First-principles data

| formula | symmetry | system | theory | remark | highest phonon wavenumber at q = 0 (without LO–TO splitting) [cm⁻¹] | experiment |
|---|---|---|---|---|---|---|
| Re2MoO9 | Cmmm, no. 65 | - | PW91 | without LO-TO splitting | 816 | - |
| B11 TiCu | - | - | DFT (PBEsol) | without LO-TO splitting | 310 | - |
| AgAuPd2In8 | P422, no. 89 | - | PET-OMat-S (machine-learned potential) | without LO-TO splitting | 158 | - |
| wurtzite InN | P63mc | - | PW91 | without LO-TO splitting | 541 | InN (F-43m): highest zone-centre phonon 457 cm⁻¹ (film, Raman scattering) |
| Fe3Co2Ni | P4/mmm, no. 123 | - | EAM (force field) | without LO-TO splitting | 282 | - |
| TiRu2Al | P4/mmm, no. 123 | +1% [001] uniaxial strain | DFT (PBE) | without LO-TO splitting | 346 | - |
| Ga2BP3 | Imm2, no. 44 | (001) biaxial strain, ε = +3% | DFT (PBEsol) | without LO-TO splitting | 667 | - |
| CuAu-ordered In0.5Ga0.5Sb | - | +0.8% [100] uniaxial strain | PET-OMat-S (machine-learned potential) | without LO-TO splitting | 190 | - |